{"compound": "La₂AsTe", "space_group": "P4/mmm", "method": "AM05", "lowest q = 0 optical phonon frequency ν_opt (minus sign if imaginary) [cm-1]": 64.37}
{"compound": "LaTi₂Zn", "space_group": "P4mm", "method": "AM05", "atomic volume [Å³ per atom]": 19.9}
{"compound": "MgBeGe₂As₄", "space_group": "I4̄", "system": "cell parameters taken from MgBeSi₂As₄", "method": "HSE06", "theoretical bandgap energy [eV]": 1.38}
{"compound": "LaPt₃Ga₄", "space_group": "P4/mmm", "method": "PBEsol", "formation energy from the elements [eV/atom]": -0.80}
{"compound": "Sn₃Pt₂S₈Se₂", "space_group": "P3m1", "method": "DD-r2SCANH", "theoretical bandgap energy [eV]": 1.23}
{"compound": "Hf₂Nb₃V₃S₁₂", "space_group": "P1", "method": "HSE03", "remark": "doubtful", "me* [m_0]": 0.98}
{"compound": "Cu₃In₂Ge", "space_group": "P6/mmm", "method": "r2SCAN", "DOS near EF (about ±0.2 eV) [states/eV per atom]": 0.350}
{"compound": "ordered Mg₀.₄Zn₀.₆Te", "space_group": "I4̄m2", "method": "HSE06", "theoretical bandgap energy [eV]": 2.46}
{"compound": "In₂SSe₂", "space_group": "Cc", "method": "LDA", "formation energy from the elements [eV/atom]": -0.54}
{"compound": "InGaN2", "space_group": "I-42d", "system": "+1% biaxial strain in the (001) plane", "method": "r2SCAN", "strain energy per atom [meV per atom]": 1.454, "mean in-plane normal stress in the tension-positive convention [GPa]": 1.843}
{"compound": "VGeP", "space_group": "P4/nmm", "system": "on the lattice of TaGeP", "method": "revTPSS", "theoretical bandgap energy [eV]": 0.00}
{"compound": "SrAlSi", "space_group": "I41md", "system": "on the lattice of SrGaSi", "method": "r2SCAN", "average distance from each atom to its closest neighbor [angstrom]": 2.719, "average Al-site bond length (3 nearest neighbors) [angstrom]": 2.490}
{"compound": "Mo4As7P", "space_group": "P3m1", "method": "PET-OMAD-S (machine-learned potential)", "bulk modulus B0 [GPa]": 101}
{"compound": "ZrNbAlC", "space_group": "P6̄m2", "method": "r2SCAN", "formation energy from the elements [eV/atom]": -0.70}
{"compound": "BaO", "space_group": "P4₂/mnm", "method": "PBEsol", "C11 [GPa]": 38.79, "C12 [GPa]": 43.52, "C13 [GPa]": 53.64, "C33 [GPa]": 86.09, "C44 [GPa]": 12.87}
{"compound": "HfNb₃C₄", "space_group": "Cmmm", "method": "PBEsol", "elastic-constant Debye temperature TD [K]": 700.8}
{"compound": "Cs₂PuBr₅Cl", "space_group": "Cm", "method": "HSE06+SOC", "theoretical bandgap energy [eV]": 2.33}
{"compound": "CsAgS", "space_group": "P63/mmc", "method": "HSE06", "theoretical bandgap energy [eV]": 1.51}
{"compound": "BaNi₂P₂", "space_group": "I4/mmm", "system": "biaxially strained by +3.6% in the (001) plane", "expt.": "unstrained BaNi2P2 (I4/mmm): a = 3.947, c = 11.82 Å", "method": "PBEsol", "unit-cell edge length a [angstrom]": 3.998, "cell parameter along the c axis [angstrom]": 11.38, "volumetric mass density [g/cm3]": 5.782, "average distance from each atom to its closest neighbor [angstrom]": 2.468, "minimum first-shell coordination distance d_min of Ni [angstrom]": 2.243, "d_max from Ni to its first coordination shell [angstrom]": 2.243}
{"compound": "V3Mo3Sn2", "space_group": "R32", "method": "TM", "DOS near EF (about ±0.2 eV) [states/eV per atom]": 0.475}
{"compound": "PbSi₂CGe₂", "space_group": "P3m1", "system": "(112̄0)-plane biaxial strain: +3%, cell clamped out of plane", "method": "HSE06", "strain energy per atom [meV per atom]": 22.89, "mean in-plane normal stress in the tension-positive convention [GPa]": 5.604}
{"compound": "ordered Ga₀.₄Al₀.₆N", "space_group": "Imm2", "system": "under 5 GPa", "method": "PET-OMat-S (machine-learned potential)", "direction-averaged lattice contribution to the thermal conductivity at room temperature [W/mK]": 101.1, "mean phonon thermal conductivity κph at room temperature, excluding phonon-isotope scattering [W/mK]": 107.1}
{"compound": "Rb₂MgSiSe₄", "space_group": "I4̄2m", "method": "MACE-MPA-0 (machine-learned potential)", "formation energy from the elements [eV/atom]": -1.02}
{"compound": "Ag₂CdThTe₄", "space_group": "P2/m", "method": "MS0", "remark": "doubtful: it includes the strain energy of another functional's geometry", "formation energy from the elements [eV/atom]": -0.45}